DFT results

## WMoS2Se2 (Cm), +1.5% biaxial strain in the (100) plane
PBE+D3(BJ) results
mean atomic volume: 19.0 Å³ per atom

## CsCNS (Pnma)
r2SCAN results
harmonic average of the effective mass of holes over crystal directions: 4.005 mₑ

## Bi2RuFeO6 (R3), +3% biaxial strain in the (0001) plane
PET-OMat-S (machine-learned potential) results
E(ε) − E(0): 15.42 meV per atom
average of the two in-plane principal stresses (tension taken as positive): 6.346 GPa

## Eu₂AuIn₃ (Cmcm)
PBE+U results
length of lattice vector a: 9.940 angstrom
unit-cell parameter b: 17.19 angstrom
cell length c: 7.958 angstrom

## Ni3Ga4 (C2/m)
PBEsol results
DOS within ~0.2 eV of E_F: 0.460 states/eV per atom

## SnSi₂Ge₃ (Cc), (001) plane strained biaxially by +1.5%
PBE results
E(ε) − E(0): 4.859 meV per atom
average of the two in-plane principal stresses (tension taken as positive): 2.170 GPa

## iron monosilicide (FeSi) (Pm3̄m)
PBEsol results
average electron speed at the Fermi level: 2.042 10⁵ m/s
total energy with respect to the P213 structure: 7.96 meV per atom

## zirconium disulphide (ZrS₂) (P2₁/c)
PBEsol results
length of lattice vector a: 6.033 angstrom
unit-cell parameter b: 6.339 angstrom
cell length c: 6.292 angstrom
ρ: 4.344 g/cm^3
mean nearest-neighbour distance: 2.518 angstrom
cell angle beta (conventional cell): 99.24 deg
expt.: ZrS2 (hexagonal, P-3m1): density 3.87 g/cm³

## Fe7Pt8Ni (Cmmm), -1% biaxial strain in the (001) plane
MACE-MPA-0 (machine-learned potential) results
mean atomic volume: 13.8 Å³ per atom

## NiZn3 (Pm-3m)
PET-OMat-S (machine-learned potential) results
longitudinal sound velocity v_l (polycrystalline): 4.402 km/s
speed of sound (shear waves, polycrystal): 2.049 km/s
θ_D^el: 291.1 K

## K₄BeP₂ (R3̄m)
PBE results
ΔH_f: -0.39 eV atom⁻¹

## NbMoS₂Se₂ (Cm)
rev-vdW-DF2 results
ΔH_f: -0.94 eV atom⁻¹

## yttrium sesquioxide (Y₂O₃) (R3̄c), in the unit cell of In₂O₃
HSE06 results
calculated lowest direct band-gap energy E_dir: 6.758 eV
expt.: unstrained Y2O3 (Ia-3): band gap 5.6 eV (approximate value)

## CuPt-ordered InP₀.₅As₀.₅
PBEsol results
lowest zone-center optical phonon frequency (negative if imaginary): 46.21 cm⁻¹

## Sb2Te3 (R-3m)
optB88-vdW results
mean atomic volume: 33.5 Å³ per atom
expt.: volume 31.97 Å³/atom (302 K, diffraction)

## beta-quartz silicon(IV) oxide, (112̄0) plane strained biaxially by -1.5%
PBE results
ε_⊥ (normal to the (112̄0) plane): 1.565 %

## MgBi2O5 (Cmcm)
SCAN results
remark: doubtful: it includes the strain energy of another functional's geometry
ΔH_f: -1.44 eV atom⁻¹

## lithium osmate (LiOsO₃) (R3̄c)
PBEsol results
mean atomic volume: 9.8 Å³ per atom

## thortveitite-type cadmium diarsenate
PBE results
mean atomic volume: 14.5 Å³ per atom
expt.: volume 13.55 Å³/atom (293 K, diffraction)

## ScPd (Pm3̄m)
PBEsol results
ΔH_f: -0.89 eV atom⁻¹
expt.: formation enthalpy -178 kJ/mol (give or take 0.023, by direct synthesis calorimetry)

## HfSnS₄, 2D slab
r2SCAN results
electron affinity χ: 6.23 eV

## Mn₂RuCoGe₂ (P6̄m2)
optB88-vdW results
DOS within ~0.2 eV of E_F: 0.712 states/eV per atom
degree of spin polarisation around E_F: 5.68 %
maximum atom-resolved spin moment: 2.507 Bohr magnetons

## TlCuMnN2 (P-4m2)
HSE06 results
net magnetization: 0.55 μB per atom

## CuC₅N₃H₄S (P2₁), external pressure of 6 GPa
CHGNet 0.3.0+D3(BJ) (machine-learned potential) results
mean atomic volume: 8.6 Å³ per atom
expt.: CuC5N3H4S (P21) at ambient pressure: volume 12.08 Å³/atom (293 K, diffraction)